First-principles data

Q: What does PET-OMat-S (machine-learned potential) give for MgCaTe2 (P4/mmm) (remark: without LO-TO splitting)?
A: The highest optical phonon frequency at Γ is 191 1/cm.

Task: estimate the DFT (r2SCAN) result for TiPdAu (I4mm, no. 107) (-1% equibiaxial strain in (110)) (remark: without LO-TO splitting).
Answer: highest optical phonon frequency at Γ 223 1/cm

Task: estimate the HSEsol result for fluorite-type PtIn2 (applied [110]–[001] shear of +3%) (remark: without LO-TO splitting).
Answer: highest optical phonon frequency at Γ 149 1/cm

Task: estimate the PET-OMat-S (machine-learned potential) result for YAu2Ge2 (I4/mmm, no. 139) (remark: without LO-TO splitting).
Answer: highest optical phonon frequency at Γ 272 1/cm

Q: What does PET-OMAD-S (machine-learned potential) give for V4C3O (Cmmm) (remark: without LO-TO splitting)?
A: The highest optical phonon frequency at Γ is 790 1/cm.

In the lab, unstrained Ca2CuO3 (Immm) shows a highest zone-centre phonon of 670 cm⁻¹ (powder, FTIR transmission).
Q: What does HSEsol give for Ca2CuO3 (Immm) (-3% uniaxial strain along [100]) (remark: without LO-TO splitting)?
A: The highest optical phonon frequency at Γ is 664 1/cm.

Task: estimate the PET-OMat-S (machine-learned potential) result for ordered InP0.5As0.5 (P3m1, no. 156) (remark: without LO-TO splitting).
Answer: highest optical phonon frequency at Γ 304 1/cm

Q: What does HISS give for PtPdIn (C2/m) (remark: without LO-TO splitting)?
A: The highest optical phonon frequency at Γ is 192 1/cm.

In experiments on FeSi (cubic B20, P213), the highest zone-centre phonon is 454 cm⁻¹ (single crystal, 4 K, far-infrared reflectivity).
Task: estimate the DFT (PBEsol) result for B2 iron monosilicide (remark: without LO-TO splitting).
Answer: highest optical phonon frequency at Γ 326 1/cm

Task: estimate the DFT (PBEsol) result for KBC (P63/mmc) (remark: without LO-TO splitting).
Answer: highest optical phonon frequency at Γ 954 1/cm

Measurements on Si0.5Ge0.5 (diamond-type random alloy, Fd-3m) find a highest zone-centre phonon of 490 cm⁻¹ (film, 300 K, Raman scattering).
Task: estimate the DFT (r2SCAN) result for ordered Si0.5Ge0.5 (P2_1, no. 4) (-2% [100] uniaxial strain) (remark: without LO-TO splitting).
Answer: highest optical phonon frequency at Γ 480 1/cm

Task: estimate the DFT (r2SCAN) result for AgZnAsS4 (I-4) (remark: without LO-TO splitting).
Answer: highest optical phonon frequency at Γ 390 1/cm

Q: What does SevenNet-0 (machine-learned potential) give for ZnYScAl (F-43m, no. 216) (remark: without LO-TO splitting)?
A: The highest optical phonon frequency at Γ is 209 1/cm.

Task: estimate the MACE-MPA-0 (machine-learned potential) result for Pd2Sn3 (P-3m1, no. 164) (remark: without LO-TO splitting).
Answer: highest optical phonon frequency at Γ 126 1/cm

Task: estimate the DFT (r2SCAN) result for BaPbLu4O8 (Amm2, no. 38) (+1.5% equibiaxial strain in (001)) (remark: without LO-TO splitting).
Answer: highest optical phonon frequency at Γ 564 1/cm

Q: What does DFT (PBEsol) give for CaF2-type cobalt disilicide (applied [110]–[001] shear of +4.5%) (remark: without LO-TO splitting)?
A: The highest optical phonon frequency at Γ is 356 1/cm.